formula, symmetry, system, observed, theory, remark, result
CrCo4, I4/m, "(110) surface, 3.9 Å film", -, r2SCAN, -, electronic density of states near the Fermi level (within about 0.2 eV) 0.815 states/eV per atom; electron spin polarization in an energy window around EF 1.33 %; largest local magnetic moment (spin contribution) 2.307 μB
(001) SrH4N2 surface, "I4_1/amd, No. 141", 10.9 Å film, -, HSE06, -, computed band gap 3.4 eV
Ru2Pt3, R-3m, -, -, HSE06, doubtful: it includes the strain energy of another functional's geometry, formation enthalpy 0.0 eV/atom
(11-20) CaLaPd4Ge2 surface, "P-6m2, No. 187", 8.7 Å film, -, r2SCAN, -, average distance from each atom to its closest neighbor 2.656 Å; film thickness measured between the outermost atomic centers 6.598 Å; minimum nearest-neighbour distance 2.501 Å
TaNbNi, "Fmmm, No. 69", -, -, PBEsol, -, electronic density of states near the Fermi level (within about 0.4 eV) 0.983 states/eV per atom
MgZn2Se3, "I-4m2, No. 119", "neutral Mg vacancy (V_Mg), 30-atom cell, from the pure elements", -, HSE06, doubtful: it includes the strain energy of another functional's geometry, E_form 5.4 eV
HfNbS2Te2, "P2/m, No. 10", "nanosheet, 1 layer", -, r²SCAN+D3(BJ), -, computed band gap 0.0 eV
BaScO3, "Pm-3m, No. 221", "Hf incorporated on the Sc sublattice (Hf_Sc), 1 in 8", -, r2SCAN, -, electronic density of states near the Fermi level (within about 0.4 eV) 0.938 states/eV per atom
Pb3CdSSe3, -, "neutral Se-on-S antisite defect (Se_S) in a sheet, 32-atom cell", -, PBEsol, doubtful, valence band maximum below the vacuum level 4.5 eV
HfZrSn, "Pnma, No. 62", "neutral Sn vacancy (V_Sn), 24-atom cell, from the pure elements", -, r2SCAN, -, E_form 3.7 eV
Zr2MoSi2, "P4/mbm, No. 127", -, -, r²SCAN+SOC, -, electronic density of states near the Fermi level (within about 0.4 eV) 0.368 states/eV per atom
(11-20) Rb2LiIrH6 surface, "P-3m1, No. 164", 11.8 Å film, -, HSE06, -, film thickness measured between the outermost atomic centers 10.97 Å; minimum nearest-neighbour distance 1.657 Å
TlAu3O6, "C2/m, No. 12", "nanosheet, 1 layer", -, rVV10, -, conduction band minimum below the vacuum level 5.2 eV
Pd6Au5Al, Immm, "(001) surface, 18.7 Å film", -, r2SCAN, -, E_surf 1.2 J/m^2
ordered Hf0.5Ti1.5Al, "P-3m1, No. 164", -, -, SOGGA, -, K0 122 GPa
Rh2ZnSn4, "R-3m, No. 166", "Ag incorporated on the Zn sublattice (Ag_Zn), 1 in 4", -, PET-OMat-S (machine-learned potential), -, substitution energy 0.3 eV
Cd3Zn4S7, "Cm, No. 8", "neutral Zn vacancy (V_Zn) (site 2 of 4), 28-atom cell", -, r²SCAN+D3(BJ), "doubtful: the moment doesn't fit the electron count, so bands are partly filled on this k-mesh", net magnetic moment of the simulation cell (spin only) 0.970 μB; largest local magnetic moment (spin contribution) 0.213 μB
(10-11) Y4Rh2Au surface, "R-3m, No. 166", 8.2 Å film, -, optB88-vdW, -, WF 2.0 eV
YCo2P2, "P-3m1, No. 164", "neutral P vacancy (V_P), 30-atom cell, from the pure elements", -, PET-OMat-S (machine-learned potential), -, E_form 4.0 eV
Co2IrCu3Al3, Fmm2, -, -, PBEsol, -, electronic density of states near the Fermi level (within about 0.4 eV) 0.610 states/eV per atom; alloy formation enthalpy from the I4mm parent compounds CoCuAl and IrCuAl 4.774 meV atom⁻¹
cubic trivanadium silicide, -, "Cr incorporated on the vanadium sublattice (Cr_V), 8.33% Cr", -, mBEEF, "doubtful: the cells may differ in a second way, such as a distortion that only some of them made, so their differences needn't come from the stated change", electronic density of states near the Fermi level (within about 0.4 eV) 1.126 states/eV per atom
Cs3LaI6, P42/m, "K substituting for Cs (next to 2 Cs and 8 I), 1 in 12", -, HSE06, -, computed maximum bandgap in the neighbourhood of the Fermi energy 4.343 eV; computed ε(lowest unoccupied) − ε(highest occupied) 4.343 eV
YGa5Al, "P4/mmm, No. 123", "neutral Ga self-interstitial (Ga_i), 28-atom cell, from the pure elements", -, PBEsol, -, E_form -0.3 eV
Co3Ni2O8, C2/m, -, -, r2SCAN, -, cell parameter a 9.060 Å; lattice parameter b 5.561 Å; lattice parameter c 4.785 Å; density 5.851 g/cc; average distance from each atom to its closest neighbor 1.857 Å; β angle of the conventional unit cell 96.29 °
(0001) SrAg2S2 surface, "P-3m1, No. 164", 20.7 Å film, -, LDA, doubtful: it includes the strain energy of another functional's geometry, E_surf 0.5 J/m^2
MnCo3, "P-6m2, No. 187", -, "Co0.75Mn0.25 (alloy, Fm-3m): saturation moment per atom = 0.5 μB (magnetisation)", HSE06, -, magnetic moment 2.2 μB per atom
Ti2Ni3Cu3, "R32, No. 155", -, -, OFR2, -, electronic density of states near the Fermi level (within about 0.4 eV) 0.462 states/eV per atom
(100) Cs2MoOBr5 surface, "I4mm, No. 107", 3.7 Å film, -, PBEsol, -, valence band maximum below the vacuum level 5.2 eV
HfPdCuIn, "F-43m, No. 216", -, -, TM, doubtful: it includes the strain energy of another functional's geometry, formation enthalpy -0.5 eV/atom
CaCuAl, "I4/mmm, No. 139", "neutral Ca vacancy (V_Ca), 30-atom cell, from the pure elements", -, LDA, doubtful: it includes the strain energy of another functional's geometry, E_form 2.9 eV
RhTeBr, "P2_1/m, No. 11", "nanosheet, 1 layer", -, r²SCAN+D3(BJ), -, energy of cleavage 0.3 J/m^2
CdHgC4N4S4, "P1, No. 1", "neutral N vacancy (V_N), 28-atom cell", -, LAK, -, net magnetic moment of the simulation cell (spin only) 1 μB; largest local magnetic moment (spin contribution) 0.301 μB